{"formula": "ZrHf2S6", "sg": "Cm, No. 8", "xc": "mBEEF", "atomic volume [Å³ per atom]": 23.1}
{"formula": "Ti3TaC2", "sg": "P-3m1, No. 164", "xc": "GAM", "atomic volume [Å³ per atom]": 13.1}
{"formula": "defect chalcopyrite Ga2MnSe4", "case": "(001) biaxial strain, ε = -1.2%", "lab value": "unstrained Ga2MnSe4 (I-4): volume = 24.76 Å³/atom (diffraction)", "xc": "PET-OMat-S (machine-learned potential)", "atomic volume [Å³ per atom]": 25.5}
{"formula": "Cu2Eu2SiGe", "sg": "P-6m2, No. 187", "xc": "r2SCAN", "atomic volume [Å³ per atom]": 21.2}
{"formula": "GeSiS2Se2", "sg": "C2, No. 5", "xc": "r2SCAN", "atomic volume [Å³ per atom]": 25.3}
{"formula": "CaSi2Al2", "sg": "P4/nmm, No. 129", "lab value": "CaSi2Al2 (P-3m1): volume = 21.11 Å³/atom (diffraction)", "xc": "HSE06", "atomic volume [Å³ per atom]": 20.0}
{"formula": "Sn2La", "sg": "Fd-3m, No. 227", "xc": "PET-OMat-S (machine-learned potential)", "atomic volume [Å³ per atom]": 29.1}
{"formula": "MgZnHg2S4", "sg": "Cm", "xc": "r2SCAN", "atomic volume [Å³ per atom]": 23.5}
{"formula": "NbTaHfC2", "sg": "Imm2, No. 44", "case": "(001) biaxial strain, ε = -1%", "xc": "PBEsol", "atomic volume [Å³ per atom]": 13.3}
{"formula": "Al2NP", "sg": "Pmc21, No. 26", "xc": "r2SCAN", "atomic volume [Å³ per atom]": 14.7}
{"formula": "TlCl", "sg": "Cmcm", "lab value": "TlCl (Pm-3m): volume = 29.68 Å³/atom (diffraction)", "xc": "r2SCAN+rVV10+SOC", "atomic volume [Å³ per atom]": 29.2}
{"formula": "LiLa2CuO2Te2", "sg": "P-4m2", "xc": "MACE-MPA-0 (machine-learned potential)", "atomic volume [Å³ per atom]": 20.9}